[SevenNet-l3i5 (machine-learned potential)] Al2AsSb (R3m): bulk modulus = 56 GPa
[r2SCAN] Ru (Fm-3m): bulk modulus = 335 GPa; vs experimental value: Ru (P63/mmc): bulk modulus = 320.8 GPa (300 K)
[PBEsol] PbRuO3 (Pm-3m): bulk modulus = 192 GPa; vs experimental value: PbRuO3 (orthorhombic perovskite Pbnm, Pnma): bulk modulus = 189.8 GPa (powder, 300 K, synchrotron XRD in diamond anvil cell)
[r2SCAN] WC-type MoC: bulk modulus = 364 GPa
[r2SCAN] Cd3SSeTe (P3m1): bulk modulus = 49 GPa
[SevenNet-l3i5 (machine-learned potential)] IrWO5 (Amm2): bulk modulus = 192 GPa
[MACE-MPA-0 (machine-learned potential)] CaMn2Se4 (Fd-3m): bulk modulus = 60 GPa
[PET-OMAD-S (machine-learned potential)] Cu6TaNbSe8 (P-42m): bulk modulus = 36 GPa
[PBE] B2 ScRu: bulk modulus = 144 GPa
[r2SCAN+rVV10] YIn2N3 (P-3m1): bulk modulus = 181 GPa
[PBE] ordered Ta0.5Nb0.5W (F-43m): bulk modulus = 243 GPa
[EAM (force field)] Fe7PtPd6 (P4/mmm): bulk modulus = 179 GPa
[MEAM (force field)] Ni (Fm-3m): bulk modulus = 188 GPa; vs experimental value: bulk modulus = 190 GPa (polycrystal, 300 K)
[SevenNet-0 (machine-learned potential)] TiCr2Ta3C6 (P3): bulk modulus = 193 GPa
[PET-OMAD-S (machine-learned potential)] In4NPAs2 (Cm): bulk modulus = 66 GPa
[PET-MAD-S 1.6 (machine-learned potential)] CsCl-type LiPb: bulk modulus = 36 GPa
[MACE-MPA-0 (machine-learned potential)] ordered CoHg0.5Cd0.5 (Fm-3m) (remark: not the ground state): bulk modulus = 110 GPa
[GFN1-xTB (tight binding)] ordered InP0.375As0.625 (Amm2): bulk modulus = 58 GPa
[PBE] SnCdS2 (P4/mmm): bulk modulus = 60 GPa
[rigid-ion Morse (force field)] CaZn2O3 (C2): bulk modulus = 116 GPa
[PBE] LaZnPO (P4/nmm): bulk modulus = 73 GPa
[PET-OMat-S (machine-learned potential)] MnCo3 (P4/mmm): bulk modulus = 148 GPa
[PBE] δ-WN: bulk modulus = 376 GPa; vs experimental value: bulk modulus = 383 GPa
[PBEsol] rock-salt ScN: bulk modulus = 214 GPa; vs experimental value: bulk modulus = 221 GPa (powder, synchrotron XRD in a diamond anvil cell to 53.9 GPa)